- tetragonal MnFe<sub>3</sub>Al<sub>4</sub> (space group P4/mmm, No. 123): DFT (r2SCAN) magnetic moment 0.1 Bohr magnetons per atom
- tetragonal AgCuHgSnTe<sub>4</sub> (space group I-4, No. 82), (101) slab, different surface termination: DFT (r2SCAN) surface energy per unit area 0.4 J/m2
- orthorhombic BaGa<sub>2</sub>B<sub>2</sub>O<sub>7</sub> (space group Cmcm, No. 63): an estimate of Ce³⁺'s light (PBEsol ΔSCF and a learned potential's force constants) estimated Stokes shift for trivalent cerium 0.12 eV, estimated PL linewidth of each Ce(III) doublet component at T = 300 K 143 meV
- rhombohedral Zn<sub>2</sub>Sc<sub>2</sub>O<sub>5</sub> (space group R3m, No. 160): DFT (r2SCAN) magnetic moment 0.0 Bohr magnetons per atom
- hexagonal KMo<sub>3</sub>Te<sub>3</sub> (space group P6<sub>3</sub>/m, No. 176), (10-10) slab: DFT (r2SCAN) E<sub>ad</sub> (intact NH<sub>3</sub>, r2SCAN) -0.48 eV
- tetragonal SrCu<sub>2</sub>GeS<sub>4</sub> (space group I-42m, No. 121), (001) slab: RPBE (remark: relaxed again to a c axis 9% longer than its try's) H adsorption energy (RPBE) 0.86 eV
- Gd4SiTe3 (space group I4/mmm): DFT (r2SCAN) D<sub>calc</sub> 7.39 g/cm^3, energy above the lowest-energy combination of other phases 42 meV/atom, cohesive energy 4.86 eV/atom, density of states at the Fermi energy 0.43 per eV per atom
- orthorhombic HfGe (space group Pnma, No. 62): DFT (r2SCAN) crystal elongation from the Wulff construction 1.11, flatness of the crystal's equilibrium form 1.05, area fraction of the dominant facet family in the Wulff shape 50 %, weighted surface energy γ̄ (Wulff shape) 1.30 J/m2, formation energy of a 5-nanometer particle -0.489 eV/atom, degree of sphericity of the equilibrium crystal habit 0.88
- Ga7WSi8O28 (space group P1), (11-1) surface: DFT (r2SCAN) (remark: may be polar) surface energy per unit area 1.0 J/m2
- marcasite-type osmium diphosphide (space group Pnnm, No. 58): hybrid DFT (HSE06) calculated bandgap 1.4 eV; vs lab value: band gap = 1.2 eV (C18)
- orthorhombic Zr<sub>3</sub>CP (space group Cmcm, No. 63): DFT (r2SCAN) ΔH<sub>f</sub> -1.2 eV/atom
- trigonal cadmium perrhenate (space group P-3m1, No. 164): DFT (r2SCAN) average volume per atom 18 Å³/atom
- monoclinic KTlCO<sub>3</sub> (space group C2/m, No. 12): hybrid DFT (HSE06) calculated bandgap 3.6 eV
- monoclinic Li<sub>24</sub>CoNb<sub>7</sub>O<sub>32</sub> (space group Cm, No. 8): DFT (r2SCAN) ΔH<sub>f</sub> -2.5 eV/atom
- monoclinic Mg<sub>2</sub>ZnS<sub>3</sub> (space group Cc, No. 9): DD-RSH-CAM bandgap calculated with the DD-RSH-CAM functional 5.02 eV
- orthorhombic trinickel boride (space group Pnma, No. 62), silicon at an interstitial site: DFT (r2SCAN) net cell magnetic moment change ΔM for one added Si atom 0.00 μB